Relaxed structures from a DFT study of interstitial Fe in MoS2 (P63/mmc)

They can include metastable forms and reference structures, such as a clean host or a free molecule. Learned potentials proposed many of the starting structures, and made any amorphous part.

A periodic cell (FeMo18S36, charge -2), relaxed in HSE06 with forces of up to 0.14 eV/Å left:
55
Lattice="9.5196 0 0 4.7598 8.2442 0 0 0 12.4361" pbc="T T T"
Fe 3.136 1.809 0.456
S 1.483 0.859 1.58
S 4.819 0.907 1.607
S 7.923 0.926 1.632
S 3.195 3.716 1.617
S 6.356 3.671 1.626
S 9.523 3.667 1.622
S 4.761 6.406 1.626
S 7.936 6.405 1.621
S 11.103 6.411 1.635
Mo 3.138 1.824 3.167
Mo 9.491 1.844 3.169
Mo 6.374 1.865 3.182
Mo 4.8 4.598 3.177
Mo 7.939 4.578 3.157
Mo 11.091 4.579 3.165
Mo 6.343 7.29 3.166
Mo 9.506 7.307 3.164
Mo 12.689 7.322 3.156
S 1.577 0.907 4.695
S 4.756 0.926 4.686
S 7.934 0.911 4.708
S 3.185 3.667 4.687
S 6.364 3.677 4.711
S 9.521 3.67 4.698
S 4.76 6.419 4.706
S 7.939 6.404 4.697
S 11.103 6.413 4.688
S 6.366 1.841 7.748
S 9.512 1.834 7.745
S 11.066 4.6 7.727
S 6.345 7.32 7.744
S 9.52 7.283 7.725
S 3.205 1.85 7.76
S 4.779 4.592 7.75
S 7.932 4.58 7.756
S 12.683 7.322 7.76
Mo 4.821 0.834 9.258
Mo 1.581 0.912 9.254
Mo 7.94 0.915 9.287
Mo 6.364 3.674 9.288
Mo 9.519 3.672 9.287
Mo 3.134 3.758 9.26
Mo 4.763 6.42 9.287
Mo 7.94 6.411 9.286
Mo 11.085 6.401 9.288
S 3.206 1.849 10.722
S 6.346 1.829 10.811
S 9.536 1.82 10.812
S 4.759 4.582 10.811
S 7.932 4.58 10.827
S 11.086 4.588 10.836
S 6.345 7.347 10.811
S 9.518 7.307 10.838
S 12.684 7.322 10.821

A periodic cell (FeMo18S36, charge -2), relaxed in DD-RSH-CAM with forces of up to 0.21 eV/Å left:
55
Lattice="9.5196 0 0 4.7598 8.2442 0 0 0 12.4361" pbc="T T T"
Fe 3.196 1.853 0.466
S 1.487 0.865 1.633
S 4.897 0.851 1.578
S 6.34 3.66 1.646
S 9.499 3.664 1.639
S 3.185 3.828 1.563
S 7.924 6.394 1.639
S 11.111 6.414 1.643
S 7.929 0.918 1.651
S 4.761 6.411 1.651
Mo 6.362 1.84 3.193
Mo 9.467 1.85 3.195
Mo 3.214 1.854 3.214
Mo 4.775 4.592 3.193
Mo 7.919 4.571 3.172
Mo 11.073 4.587 3.176
Mo 6.342 7.279 3.195
Mo 9.509 7.287 3.18
Mo 12.686 7.322 3.176
S 1.595 0.922 4.695
S 4.767 0.894 4.714
S 7.928 0.91 4.735
S 3.161 3.681 4.713
S 6.349 3.664 4.721
S 9.51 3.675 4.713
S 4.758 6.414 4.731
S 7.936 6.396 4.714
S 11.097 6.404 4.707
S 3.201 1.848 7.74
S 6.37 1.842 7.733
S 9.5 1.839 7.725
S 4.784 4.593 7.735
S 7.933 4.581 7.742
S 11.061 4.605 7.713
S 6.343 7.306 7.724
S 9.523 7.277 7.711
S 12.686 7.323 7.748
Mo 4.83 0.828 9.236
Mo 1.556 0.896 9.222
Mo 3.132 3.768 9.237
Mo 7.939 0.913 9.275
Mo 6.369 3.676 9.275
Mo 9.515 3.675 9.274
Mo 4.762 6.419 9.275
Mo 7.942 6.408 9.274
Mo 11.091 6.405 9.276
S 3.196 1.842 10.673
S 6.347 1.826 10.797
S 9.536 1.82 10.799
S 4.758 4.581 10.796
S 7.932 4.581 10.816
S 11.083 4.59 10.822
S 6.345 7.346 10.799
S 9.519 7.305 10.824
S 12.686 7.322 10.812
